DFT results

GaAlN$_2$ (space group R3m), under uniaxial strain of +0.75% in the [11$\bar{2}$0] direction by DFT (PBEsol) -> lowest optical phonon at the zone centre (negative if imaginary) 175.0 cm⁻¹, mean electronic relative permittivity 5.197; vs lab value: Al0.5Ga0.5N (alloy, P63mc): electronic permittivity 4.4 (film, in the basal plane, infrared ellipsometry)